LuZnPO [R-3m], -2.4% uniaxial strain along [1-100] by DFT (PBEsol) → volume 15.2 Å³/atom
Ba6MgZnSe8 [R32] by HSE06 hybrid DFT (remark: without LO-TO splitting) → top optical phonon 369 cm-1
FeB-type titanium monosilicide, (001) plane strained biaxially by +1% by DFT (PBEsol) → electron-phonon coupling constant λ 0.118, electrons' mean free path at 300 K 15.23 nm
Mg3BN3 [P4/mmm] by r2SCAN meta-GGA → energy of formation -0.99 eV/atom
In2PN [P-4m2] by HSE06 hybrid DFT (remark: doubtful: it includes the strain energy of another functional's geometry) → energy of mixing from InP and InN in the F-43m structure 165.3 meV/atom
HfZrWC2 [R3m] by r2SCAN meta-GGA → energy of formation -0.71 eV/atom
AlB2N3 [Imm2], -1% uniaxial strain along [010] by DFT (PBEsol) → volume 7.2 Å³/atom
Ruddlesden-Popper Ba2ZrO4 [I4/mmm], (001) plane strained biaxially by -3% by r2SCAN meta-GGA → lattice constant a 4.070 Å, lattice constant c 13.78 Å, density 6.255 g/cm³, mean distance to the nearest neighbour 2.254 Å, shortest distance from Zr to its first shell of neighbours 2.035 Å, longest distance from Zr to its first shell of neighbours 2.154 Å; vs experimental value: unstrained Ba2ZrO4 (I4/mmm): a = 4.205, c = 13.587 Å (diffraction)
Ag2InGaO4 [Pnnm] by r2SCAN meta-GGA (remark: doubtful) → hole mass (harmonic mean over directions) 1.255 m_e
TaNbCo6Al4 [I4/mmm] by HSE06 hybrid DFT (remark: without LO-TO splitting) → top optical phonon 417 cm-1
CsKPdCl4 [Pmmm], (001) plane strained biaxially by +3% by HSE06 hybrid DFT → calculated smallest direct gap 3.284 eV
VWAuPt [Pmmm], with the lattice vectors of VWRhPt by rev-vdW-DF2 → density of states within about 0.2 eV of the Fermi level 0.979 states/eV per atom, mean Fermi velocity 3.280 10⁵ m/s
zinc germanate [I-42m] by MACE-MPA-0 (machine-learned potential) → volume 13.7 Å³/atom; vs experimental value: Zn2GeO4 (R-3): volume 13.41 Å³/atom (diffraction)
Co2NiSn2 [R3m] by WC → density of states within about 0.2 eV of the Fermi level 0.715 states/eV per atom
Pb4Be2S3Se3 [C2/m] by WC → hole mass (harmonic mean over directions) 0.375 m_e
HfTiGe2O8 [Cm] by rev-vdW-DF2 (remark: doubtful: it includes the strain energy of another functional's geometry) → energy of formation -2.57 eV/atom
InBiO2 [R-3m] by DFT (PBEsol) → energy of formation -1.25 eV/atom
MoNi3Zn2 [P4/mmm] by r2SCAN meta-GGA → density 9.285 g/cm³, mean distance to the nearest neighbour 2.515 Å, lattice constant a 2.652 Å, lattice constant c 10.24 Å, mean distance from the Ni site to its 12 nearest neighbours 2.575 Å
α-PbO2-type germanium dioxide [Pbcn] by r2SCAN+D3(BJ) → volume 9.1 Å³/atom; vs experimental value: GeO2 (P42/mnm): volume 9.20 Å³/atom (diffraction)
molybdenum disilicide [P4/mmm], with the lattice vectors of MoAl2 by rev-vdW-DF2 → density of states within about 0.2 eV of the Fermi level 0.628 states/eV per atom
WPt2Ni [I4/mmm] by OFR2 → volume 13.9 Å³/atom
Zr3VC2N2 [P-6m2] by r2SCAN meta-GGA → energy of formation -1.25 eV/atom
Mn3Co4Ru2Bi3 [Imm2] by r2SCAN meta-GGA → volume 15.0 Å³/atom
SrVF6 [R-3m], with the lattice vectors of BaVF6 by DFT (PBEsol) → largest spin moment on one atom 0.831 μB
Ca2CdTeO6 [R3] by DFT-LDA → volume 12.6 Å³/atom
CsCl3 [R-3m], on the lattice of CsBr3 by DFT (PBEsol) → mean electronic relative permittivity 2.945, long-wavelength refractive index (mean over directions) 1.716, birefringence (extraordinary less ordinary index) 0.518
Mg3CdO4 [P3m1], with the lattice vectors of Mg3ZnO4 by rMS-RPBEl → calculated band gap 1.49 eV
LaCaCu2Ga2 [P-3m1] by r2SCAN+D3(BJ)+SOC → density of states within about 0.2 eV of the Fermi level 0.797 states/eV per atom
YHf2N3 [P-3m1], under uniaxial strain of +2% in the [0001] direction by SevenNet-0 (machine-learned potential) → volume 12.6 Å³/atom
magnesium telluride [P42/mnm], at p = 1 GPa by sX-LDA → calculated smallest direct gap 2.757 eV; vs experimental value: MgTe (zincblende, F-43m) at ambient pressure: band gap 3.4 eV (direct, low temperature)
CuNiO2 [C2/m], (001) plane strained biaxially by -0.5% by N12 → net moment 0.25 μB/atom
MnVCo6Ga4 [C2/m] by PBEsol+DMFT → calculated band gap 0.00 eV